First-principles data

Formula  Symmetry  System  experiment  Theory  Remark  Result
N<sub>3</sub>NbTa<sub>2</sub>  Cm  biaxial ε<sub>∥</sub> = +1%, (001) plane  -  DFT (PBEsol)  doubtful  density of states within about 0.2 eV of the Fermi energy 0.056 states/eV per atom
In4Se3S  -  sheet  -  LAK  -  theoretical electronic band gap 2.28 eV
Cd<sub>4</sub>HfO<sub>8</sub>Sn  P2/m  at a pressure of 5 GPa  -  HSE06@PBE  -  theoretical minimum direct band gap 2.551 eV
Zr2SiGe  Pmmm  -  -  PET-MAD-S 1.6 (machine-learned potential)  -  lowest zone-center optical phonon frequency (negative if imaginary) -46.01 cm⁻¹
NbPtSe<sub>2</sub>Te<sub>2</sub>  P2/m  -  -  rev-vdW-DF2  -  lattice parameter a 6.070 angstrom; cell parameter along the b axis 3.713 angstrom; lattice parameter c 6.717 angstrom; mass density 7.706 g/cc; mean nearest-neighbour distance 2.642 angstrom; β (conventional cell) 93.60 deg
ordered Ge<sub>0.75</sub>Si<sub>0.25</sub>O<sub>2</sub>  C2/m  uniaxial strain ε = -2.4% along [001]  -  DFT (r2SCAN)  -  mean atomic volume 8.9 Å^3/atom
NaLi2Sc3N3Cl3  No. 8  -  -  r2SCAN+rVV10  -  mean atomic volume 14.7 Å^3/atom
F<sub>7</sub>SrVZn  C2  -  -  PBE+U  -  formation enthalpy -3.32 eV atom⁻¹
ordered Ba<sub>0.5</sub>Sr<sub>0.5</sub>ZrO<sub>3</sub>  Pmm2  uniaxial strain ε = +3% along [001]  -  DFT (PBEsol)  -  strain energy per atom 6.680 meV atom⁻¹; longitudinal stress in uniaxial tension (+) or compression (−) 4.269 GPa
AlBNP  P3m1  at a pressure of 5 GPa  -  DFT (PBE)  -  mean atomic volume 11.3 Å^3/atom
Cl<sub>3</sub>CsCu<sub>2</sub>  Cmcm  -  volume 26.32 Å³/atom (diffraction)  rev-vdW-DF2  -  mean atomic volume 25.8 Å^3/atom
cubic BAs  F-43m  -  bulk modulus 148 GPa (cubic)  DFT (LDA)  -  incompressibility 143 GPa
ordered Cd<sub>0.5</sub>Hg<sub>0.5</sub>S  R3m  -  -  SevenNet-l3i5 (machine-learned potential)  -  formation enthalpy -0.39 eV atom⁻¹
MgZnO2  P3m1  +1% biaxial strain in the (0001) plane  -  DFT (PBE)  -  strain perpendicular to the (0001) plane -1.063 %
AuCu<sub>2</sub>Sn<sub>3</sub>  Cm  biaxial ε<sub>∥</sub> = -0.75%, (001) plane  -  DFT (r2SCAN)  -  maximum first-shell bond length around copper 2.916 angstrom; strain perpendicular to the (001) plane 0.841 %
sodium thioantimonite  R3c  at a pressure of 4 GPa  -  DFT (PBEsol)  -  ΔV/V -10.98 %
beta-tin nitride  -  uniaxial strain ε = +3% along [0001]  unstrained Sn3N4 (γ, spinel, Fd-3m): band gap 1.6 eV (direct, approximate)  DFT (PBE)  -  theoretical electronic band gap 0.00 eV
FeSe  -  sheet, +0.5% biaxial strain in its plane  -  MACE-MPA-0 (machine-learned potential)  -  lowest zone-center optical phonon frequency (negative if imaginary) 104.3 cm⁻¹
rock-salt BaS  Fm-3m  -  volume 32.58 Å³/atom (diffraction)  vdW-DF-cx  -  mean atomic volume 32.3 Å^3/atom
ordered Ga<sub>0.5</sub>Al<sub>0.5</sub>As  Ima2  -  -  GFN1-xTB (tight binding)  -  mean atomic volume 22.8 Å^3/atom
γ-potassium nitrate  -  -  volume 15.92 Å³/atom (diffraction)  PET-OMAD-S+D3(BJ) (machine-learned potential)  -  mean atomic volume 14.5 Å^3/atom
SrPbTi2O6  I4mm  -  -  DFT (PBEsol)  -  mean atomic volume 12.1 Å^3/atom
BiSe<sub>3</sub>Tl<sub>3</sub>  R3m  -  -  DFT (PBE)  -  formation enthalpy -0.35 eV atom⁻¹
AlLa<sub>2</sub>O<sub>6</sub>Ru  P4/mmm  -  -  SevenNet-0 (machine-learned potential)  -  C<sub>44</sub> 40.99 GPa